First-principles data

trigonal HfMo<sub>2</sub>O<sub>8</sub> [P-3m1, no. 164] by PBE0 → formation energy -2.42 eV per atom
Hg<sub>3</sub>In [Pm-3m, no. 221] by DFT-PBEsol → formation energy -0.02 eV per atom
K<sub>2</sub>TiTe<sub>2</sub>Se [Cmc2<sub>1</sub>, no. 36] by r2SCAN+rVV10 → formation energy -1.17 eV per atom
CsZrBrCl<sub>6</sub> [P-1, no. 2] by r2SCAN+rVV10 → formation energy -1.76 eV per atom
pyrite-type FeSe<sub>2</sub> by DFT-r2SCAN → formation energy -0.27 eV per atom [measured: FeSe2 (Pnnm): formation enthalpy -108.7 kJ/mol, or -0.37553 eV/atom (298 K)]
Rb<sub>2</sub>NiCl<sub>6</sub> [I4/mmm, no. 139] by r2SCAN+rVV10 → formation energy -1.41 eV per atom
Tl2BaSe2 [R-3m] by r2SCAN+rVV10 → formation energy -1.21 eV per atom
NaPF<sub>6</sub> [P312, no. 149] by DFT-r2SCAN → formation energy -2.96 eV per atom
PdAuAl<sub>4</sub> [P4/mmm, no. 123] by DFT-r2SCAN → formation energy -0.56 eV per atom
SrSb<sub>2</sub>SeF [I4/mmm, no. 139] by r2SCAN+rVV10 → formation energy -1.79 eV per atom
natroxalate (Na<sub>2</sub>C<sub>2</sub>O<sub>4</sub>) by DFT-r2SCAN → formation energy -1.65 eV per atom [measured: formation enthalpy -1323 kJ/mol (powder, 298.15 K, solution calorimetry)]
ordered K<sub>0.5</sub>Na<sub>0.5</sub>SbS<sub>2</sub> [P1, no. 1] by DFT-r2SCAN → formation energy -0.81 eV per atom
SrZn5 [Pnma] by DFT-r2SCAN → formation energy -0.26 eV per atom
KTiO<sub>2</sub>F [Pmma, no. 51] by r2SCAN+rVV10 → formation energy -3.23 eV per atom
CdB21N21 [P-6] by r2SCAN+D4 → formation energy -1.33 eV per atom
Sr<sub>4</sub>SiAs<sub>4</sub> [I-42m, no. 121] by r2SCAN+rVV10 → formation energy -1.19 eV per atom
Na2HfF6 [P-3m1] by DFT-r2SCAN → formation energy -3.55 eV per atom
Mg7Si3O13 [P-43n] by r2SCAN+rVV10 → formation energy -2.99 eV per atom
Hg<sub>2</sub>SO<sub>4</sub> [P2/c, no. 13] by r2SCAN+D4 → formation energy -1.08 eV per atom [measured: formation enthalpy -743.1 kJ/mol (monoclinic, 298 K)]
Ni<sub>2</sub>RhCdN [P4/mmm, no. 123] by DFT-r2SCAN → formation energy -0.05 eV per atom
La<sub>2</sub>C<sub>3</sub> [I4/mmm, no. 139] by r2SCAN+rVV10 → formation energy -0.27 eV per atom
LiScAu<sub>2</sub>Sb<sub>2</sub> [P-4m2, no. 115] by r2SCAN+rVV10 → formation energy -0.69 eV per atom
Y2PaC2H3 [R-3m] by DFT-r2SCAN → formation energy -0.69 eV per atom
Li<sub>2</sub>MnO<sub>3</sub> [Immm, no. 71] by r2SCAN+U → formation energy -2.13 eV per atom [measured: Li2MnO3 (C2/m): formation enthalpy -1230 kJ/mol (powder, quoted experimental value)]
LiAgBi [P6<sub>3</sub>/mmc, no. 194] by DFT-r2SCAN → formation energy -0.18 eV per atom
UTiB₄ (uranium titanium boride) [P6/mmm] by DFT-r2SCAN → formation energy -0.86 eV per atom
Mg3ScO3N [P4/nmm] by DFT-HSE06 → formation energy -2.58 eV per atom
CaPtB [P-6m2, no. 187] by DFT-r2SCAN → formation energy -0.63 eV per atom
ZrCuBi [F-43m] by DFT-PBE → formation energy 0.08 eV per atom
Tl9Te7 [C2/m] by DFT-r2SCAN → formation energy -0.29 eV per atom
ThPtBi [F-43m, no. 216] by DFT-PBE → formation energy -0.84 eV per atom
Rb<sub>3</sub>As [P6<sub>3</sub>/mmc, no. 194] by DFT-r2SCAN → formation energy -0.40 eV per atom